Simulation summary

Task: estimate the r2SCAN result for tetragonal MgMoAu2 (P4/mmm).
Answer: formation energy -0.07 eV per atom

Task: estimate the PBEsol result for orthorhombic BaSr2CaSe4 (Cmmm) (+1.5% (010) biaxial strain).
Answer: calculated band gap 1.91 eV

Task: estimate the LDA result for cubic VFeCoGa (F-43m) (+1.6% (001) biaxial strain).
Answer: density of states within about 0.2 eV of the Fermi level 1.026 states/eV per atom, mean Fermi velocity 1.428 10⁵ m/s, spin polarisation near the Fermi level 46.24 % and largest spin moment on one atom 0.456 μB

Q: What does HISS give for rhombohedral AgCuF6 (R-3) (biaxially strained by +2.4% in the (11-20) plane, cell otherwise fixed)?
A: The largest spin moment on one atom is 1.323 μB, the energy relative to the unstrained cell is 4.928 meV/atom and the mean in-plane stress, positive in tension is 2.535 GPa.

Q: What does PBEsol give for monoclinic Y2ScPt6Pd3 (C2/m) (+0.75% (010) biaxial strain)?
A: The calculated band gap is 0.00 eV.

Q: What does HSE06 give for trigonal Mn3HgSe2Te2 (P3m1) (remark: not the ground state)?
A: The volume is 30.1 Å³ per atom.

Q: What does r2SCAN give for monoclinic Na2LaScSeS3 (Pm) (biaxially strained by +2% in the (010) plane, cell otherwise fixed)?
A: The static dielectric constant is 19.7.

Q: What does PET-OMat-S (machine-learned potential) give for tetragonal Ag2CuIn (P4/mmm)?
A: The bulk modulus is 89 GPa.

Task: estimate the WC result for LaNi2Ge2 (I4/mmm).
Answer: density of states within about 0.2 eV of the Fermi level 0.839 states/eV per atom

In experiments on In0.2Ga0.8N (alloy, P63mc), the thermal conductivity is 4.7 W/(m K) (film, doped, 125 nm, along c, 295 K, time-domain thermoreflectance).
Q: What does PET-OMAD-S (machine-learned potential) give for tetragonal ordered In0.2Ga0.8N (I-4)?
A: The lowest optical phonon at the zone centre (negative if imaginary) is 148.5 cm⁻¹, the mean lattice thermal conductivity at 300 K is 65.18 W/(m K), the lattice thermal conductivity across the c axis at 300 K is 65.31 W/(m K), the lattice thermal conductivity along the c axis at 300 K is 64.91 W/(m K) and the mean lattice thermal conductivity at 300 K with a single isotope of each element is 70.47 W/(m K).

Q: What does PBEsol give for Hf3ZrCN3 (Pm-3m) (+1.6% biaxial strain in the (110) plane)?
A: The volume is 12.0 Å³ per atom.

Task: estimate the r2SCAN result for ZrV3C4 (Pm-3m).
Answer: Poisson's ratio (Hill average) 0.215, longitudinal speed of sound in a polycrystal 9.438 km/s, transverse speed of sound in a polycrystal 5.686 km/s and elastic Debye temperature 867.9 K

Task: estimate the MACE-MPA-0 (machine-learned potential) result for tetragonal YPd6Sb (P4/mmm).
Answer: volume 17.2 Å³ per atom

Q: What does r2SCAN give for Sc6SnSiO2 (Fm-3m)?
A: The density of states within about 0.4 eV of the Fermi level is 0.893 states/eV per atom, the highest zone-centre vibration of the computed cell is 481.4 cm⁻¹ and the energy of mixing from Sc3SnO and Sc3SiO in the Pm-3m structure is 12.16 meV/atom.

Q: What does HSE06+BSE give for rhombohedral Nb2W2O11 (R-3m)?
A: The binding energy of the lowest direct exciton is 0.694 eV, the energy of the lowest bright exciton is 3.095 eV and the refractive index at 589 nm with excitons is 2.277.

Task: estimate the BLYP+D3 result for rhombohedral ordered Cs0.5K0.5Br (R-3m).
Answer: formation energy -2.45 eV per atom

Task: estimate the r2SCAN result for WVC2 (P-6).
Answer: density 10.15 g/cm³, mean distance to the nearest neighbour 2.005 Å, lattice constant a 5.093 Å, lattice constant c 5.653 Å and mean distance from the V site to its first shell of neighbours 2.026 Å

Q: What does LDA give for RbHS (Cmcm) (-2% biaxial strain in the (001) plane)?
A: The energy relative to the unstrained cell is 1.626 meV/atom and the mean in-plane stress, positive in tension is -0.530 GPa.

Task: estimate the rVV10 result for trigonal TiHf3SSe7 (P3m1).
Answer: shear modulus (Hill average) 22.98 GPa, Young's modulus (Hill average) 56.96 GPa, elastic constant C11 112.0 GPa, elastic constant C12 24.53 GPa, elastic constant C13 12.55 GPa and elastic constant C33 42.68 GPa

Q: What does r2SCAN+D3(BJ)-ATM give for monoclinic CaSi2O5 (C2/c) (fixed CaGe2O5 cell)?
A: The lowest optical phonon at the zone centre (negative if imaginary) is 110.1 cm⁻¹, the mean electronic relative permittivity is 3.108 and the long-wavelength refractive index (mean over directions) is 1.763.

Task: estimate the LDA result for Fe4BiAs (Imma).
Answer: density of states within about 0.4 eV of the Fermi level 0.711 states/eV per atom, spin polarisation near the Fermi level -32.96 % and largest spin moment on one atom 2.874 μB

Task: estimate the PBEsol result for tetragonal ordered Ga0.2Al0.8N (I-4).
Answer: hole mass (harmonic mean over directions) 0.613 m_e, shear modulus (Hill average) 115.7 GPa, Young's modulus (Hill average) 290.6 GPa, elastic constant C11 321.9 GPa and elastic constant C12 116.4 GPa

Q: What does PBEsol give for hexagonal PdAgC2 (P63/mmc) (remark: without LO-TO splitting)?
A: The highest zone-center phonon frequency is 674 cm⁻¹.

Q: What does PBEsol give for rock salt SnAs (Fm-3m) (P = 4 GPa)?
A: The bulk modulus is 92 GPa.

Task: estimate the PBEsol result for tetragonal Ca4MgAg (P4/mmm).
Answer: resistivity at 300 K 14.2 μΩ cm

Q: What does PET-OMAD-S (machine-learned potential) give for tetragonal NiCo2Si3 (P4/mmm)?
A: The volume is 10.6 Å³ per atom.

Task: estimate the LDA result for Au3BiTe4 (C2/m).
Answer: density of states within about 0.2 eV of the Fermi level 0.344 states/eV per atom

Q: What does MS1 give for monoclinic Nb3Ge5As (C2)?
A: The calculated band gap is 0.00 eV.

Q: What does HSEsol give for trigonal Mg2Ga2Se5 (P-3m1)?
A: The calculated band gap is 1.34 eV.

Q: What does PBEsol+SOC give for orthorhombic Y2Ir2Cu (Immm)?
A: The density of states within about 0.2 eV of the Fermi level is 0.640 states/eV per atom.

Q: What does r2SCAN give for ZnBiS2I (C2/m) (remark: doubtful: two programs disagree under PBEsol)?
A: The mean electron effective mass is 0.37 electron masses.

Task: estimate the HSE06 result for Zr3W2 (I4/mmm).
Answer: lowest optical phonon at the zone centre (negative if imaginary) 64.33 cm⁻¹